First-principles data

According to r²SCAN+rVV10, ZnGa2O2 in P21/m has a mean atomic volume of 13 Å³/atom.
At the r2SCAN meta-GGA level, Y₅C₃As in Cmcm, orthorhombic shows a mean atomic volume of 20 Å³/atom.
At the r2SCAN meta-GGA level, LiAl4BO8 in F-43m shows a mean atomic volume of 8 Å³/atom.
At the r²SCAN+rVV10 level, In2SiTe5 in C2 shows a mean atomic volume of 34 Å³/atom.
According to r2SCAN meta-GGA, Zr₅O₃ in P6̄2m, hexagonal has a mean atomic volume of 16 Å³/atom.
According to HSE06 hybrid DFT, GeTc₂O₆ in P3̄1m, trigonal has a mean atomic volume of 10 Å³/atom.
At the r²SCAN+U level, Cu₅CoSc₆O₁₃ in Amm2, orthorhombic shows a mean atomic volume of 12 Å³/atom.
According to r2SCAN meta-GGA, Mn₂Ir₃Al₂ in I4/mmm, tetragonal has a mean atomic volume of 14 Å³/atom.
At the r2SCAN meta-GGA level, BaSc₂Sn₃ in Pmma, orthorhombic shows a mean atomic volume of 30 Å³/atom.
At the HSEsol level, InMoO3 in R3c shows a mean atomic volume of 12 Å³/atom.
At the r2SCAN meta-GGA level, Zr₃MnRuAlO in F4̄3m, cubic shows a mean atomic volume of 16 Å³/atom.
At the r2SCAN meta-GGA level, Hf2TiNbGa2 in P42/mmc shows a mean atomic volume of 18 Å³/atom.
At the r²SCAN+U level, LaNiInRuO₆ in P2/c, monoclinic shows a mean atomic volume of 12 Å³/atom.
According to HSE06 hybrid DFT, gadolinium aluminum garnet in P3̄m1, trigonal has a mean atomic volume of 11 Å³/atom.
According to r²SCAN+rVV10, In₂Sn₂O₅ in P2₁/c, monoclinic has a mean atomic volume of 16 Å³/atom.
At the r2SCAN meta-GGA level, C in Fd-3m shows a mean atomic volume of 6 Å³/atom. When it is measured, the volume is 5.67 Å³/atom (303 K, diffraction).
At the r2SCAN meta-GGA level, Bi3GaTe6 in P21/c shows a mean atomic volume of 36 Å³/atom.
According to r2SCAN meta-GGA, güggenite (Cu₂MgO₃) has a mean atomic volume of 10 Å³/atom. As measured, it has a volume of 9.94 Å³/atom (diffraction).
According to r2SCAN meta-GGA, Al₂VO₄ in R3̄m, rhombohedral has a mean atomic volume of 11 Å³/atom.
At the r2SCAN meta-GGA level, ScTi2VRu8Ge3As in P4/mmm shows a mean atomic volume of 14 Å³/atom.
According to r2SCAN meta-GGA, La₂Rh₃C₂ in P1, triclinic (no spin) has a mean atomic volume of 17 Å³/atom.
According to r2SCAN meta-GGA, SrTiInSi₂ in Cmcm, orthorhombic has a mean atomic volume of 22 Å³/atom.
At the r2SCAN meta-GGA level, SrZnSn in P6₃/mmc, hexagonal shows a mean atomic volume of 28 Å³/atom.
According to r²SCAN+rVV10, Cd₁₃Br₂₄ in P3̄, trigonal has a mean atomic volume of 27 Å³/atom.